First-principles data

According to optPBE-vdW, Sr2CaMgCu4P4 [C2/m] has an electronic density of states near the Fermi level (within about 0.4 eV) of 0.129 states/eV per atom.
According to PBEsol, a neutral Co-on-Fe antisite in FeCo2Ga [P4/mmm] (32-atom cell, from the pure elements) has a ΔE_f of 0.52 eV.
According to PET-OMat-S (machine-learned potential), the (001) facet of Zr3NbN3 [Cmcm] (11.5 Å thick) has a γ_surf of 1.44 J/m2.
At the HSE06 level, V_{N} (q = 0) (next to 4 In and 2 Y) in Y3ScIn4N8 [Cm] (32-atom supercell) shows a calculated maximum gap around the Fermi energy of 0.230 eV and a calculated E_gap (HOMO-LUMO) of 0.000 eV.
According to vdW-DF-cx, Ni has an electronic density of states near the Fermi level (within about 0.4 eV) of 1.520 states/eV per atom, a spin polarisation near the Fermi level of -66.50 % and a highest spin magnetic moment among all atomic sites of 0.641 Bohr magnetons. As measured, it has an ordered moment of 0.6 μB (for Ni, reduced to saturation at 0 K).
At the TPSS level, Zr3SnSi [Cmmm] shows an electronic density of states near the Fermi level (within about 0.4 eV) of 0.753 states/eV per atom.
According to LDA, the (010) facet of ordered CdSe0.5Te0.5 [Pmn21] (8.9 Å thick) has an ionization potential of 5.66 eV.
At the PET-OMAD-S (machine-learned potential) level, Y_{Au} in A15 V3Au [Pm-3n] (substituted fraction x = 1/8) shows a substitution energy E_sub of 3.03 eV.
At the HSEsol level, the (110) facet of Sc4AgZn [P4/mmm] (6.9 Å thick) shows an electronic density of states near the Fermi level (within about 0.2 eV) of 0.788 states/eV per atom.
According to HSE06+D3(BJ), a freestanding sheet of kermesite (Sb2OS2) (1-layer slab) has a calculated minimum direct band gap of 2.753 eV.
At the r2SCAN level, the (010) facet of Mg2Ir2Al [Immm] (11.1 Å thick) shows a calculated VBM–CBM gap of 0.00 eV.
At the r2SCAN+rVV10 level, Ni5AlSe2 [I4/mmm] shows an electronic density of states near the Fermi level (within about 0.2 eV) of 0.503 states/eV per atom.